DFT results

[HSE06+D3(BJ)] monoclinic ordered As₀.₅P₀.₅Bi₂ (Cm): DOS within ~0.4 eV of E_F = 0.101 states/eV per atom
[r2SCAN+SOC] Fe3Ge (Pm-3m), -3% uniaxial strain along [111]: magnetic moment per atom = 1.94 μB per atom; vs measured: unstrained Fe3Ge (Pm-3m): net moment 1.65 μB/atom (by magnetisation measurements)
[HSE06] orthorhombic Hf₄N₃O (Cmmm): minimum optical phonon frequency ω_min at the Γ point (imaginary modes negative) = 116.5 cm^-1
[r2SCAN] trigonal In₄N₂PAs (P3m1): minimum optical phonon frequency ω_min at the Γ point (imaginary modes negative) = 35.07 cm^-1
[vdW-DF-cx] fluorite-type PtAl2 (Fm-3m), +3.38% shear strain between [001] and [110]: DOS within ~0.2 eV of E_F = 0.396 states/eV per atom, mean Fermi speed = 9.794 10⁵ m/s, energy relative to the unstrained structure = 2.842 meV/atom, shear component of the stress tensor = 1.479 GPa
[r2SCAN] rhombohedral MgSc₂SiO₆ (R3): mass density = 3.972 g/cc, average nearest-neighbor distance ⟨d_NN⟩ = 1.875 Å, a-axis length = 5.091 Å, lattice parameter c = 13.31 Å, average Si-site bond length (6 nearest neighbors) = 1.808 Å
[evGW0@r2SCAN] InAl3P4 (P-4m2): computed electronic band gap = 2.36 eV
[PET-OMat-S (machine-learned potential)] InB3N4 (P-4m2): formation energy from the elements = -0.51 eV per atom
[AM05] tetragonal Sr₂GaO₄ (I4/mmm), fixed Sr₂AlO₄ cell (remark: doubtful: the average over energy may be far from the value at the Fermi level itself, and can even change the other way): DOS within ~0.2 eV of E_F = 1.347 states/eV per atom
[rev-vdW-DF2] Hf3TiC2Ge2 (P3m1): computed electronic band gap = 0.00 eV
[rVV10] ZrMo2Te6 (P-31m): formation energy from the elements = -0.26 eV per atom
[optB88-vdW] cubic Y₂CuPd (Fm3̄m): DOS within ~0.2 eV of E_F = 0.702 states/eV per atom, mean Fermi speed = 5.128 10⁵ m/s